Calculated properties

crystal & symmetry & system & theory & mean atomic volume [A^3/atom] & expt. \\
\hline
VRh & Cmmm & -2.25% uniaxial strain along [010] & MACE-MPA-0 (machine-learned potential) & 13.6 & unstrained VRh (P4/mmm): volume = 13.58 Å³/atom (diffraction) \\
Hg4ZnSeTe4 & I-4m2 & -1% equibiaxial strain in (001) & PET-OMAD-S (machine-learned potential) & 31.9 & - \\
NiVO4 & P2/c & external pressure of 4.5 GPa & r2SCAN meta-GGA & 9.1 & - \\
WCo5 & Cmmm & +1.2% biaxial strain in the (001) plane & MACE-MPA-0 (machine-learned potential) & 11.5 & - \\
Sn3HfSSe7 & Cm & uniaxially strained by +1% along [010] & rVV10 & 26.7 & - \\
Fe7Ni & Pmmm & -1% biaxial strain in the (100) plane & GGA-PBEsol & 10.9 & - \\
Zr2ScNi3 & Immm & - & MACE-MPA-0 (machine-learned potential) & 16.5 & - \\
ZrTa2C3 & I4/mmm & - & GGA-PBEsol & 11.5 & - \\
Mo2Re2S7Se & P3m1 & external pressure of 1.5 GPa & HSE06+D3(BJ) & 16.5 & - \\
NaBaVF6 & P312 & -0.5% equibiaxial strain in (0001) & GGA-PBEsol & 16.3 & - \\
Zr6CN4O & C2 & -1.5% biaxial strain in the (001) plane & r2SCAN meta-GGA & 12.0 & - \\
Sr4Zr3O10 & I4/mmm & uniaxially strained by -1% along [110] & GGA-PBEsol & 14.5 & - \\
Sr2Ca4SeTe5 & C2/m & uniaxially strained by -2% along [010] & r2SCAN meta-GGA & 32.8 & - \\
InGaAlTe3 & Cm & +0.8% biaxial strain in the (001) plane & rev-vdW-DF2 & 33.0 & - \\
Ba2ScAl3O8 & P3 & - & HSE06 hybrid DFT & 15.8 & - \\
Ru4FeAl3 & P4/mmm & uniaxially strained by -2.25% along [001] & GGA-PBEsol & 12.8 & - \\
RhCo3Al4 & P4/mmm & +0.75% uniaxial strain along [001] & MACE-MPA-0 (machine-learned potential) & 12.1 & - \\
CBr4N2S3 & Pna2_1 & external pressure of 1 GPa & PET-OMAD-S+D3(BJ) (machine-learned potential) & 20.3 & - \\
BaCo3Cu2 & P6/mmm & - & GGA-PBEsol & 15.0 & - \\
C7H3F2As & P2_1/m & external pressure of 2 GPa & vdW-DF2 & 12.1 & - \\
LiC2N3 & Cmcm & - & DFT-LDA & 10.2 & - \\
Mg2Al2CdS6 & C2/m & - & r2SCAN meta-GGA & 18.5 & - \\
PtZnPb2O6 & R3 & R3 order with 40% unlike pairs & GGA-PBEsol & 13.6 & - \\
Ba3SrMn2O6 & C2 & - & GGA-PBEsol & 16.1 & - \\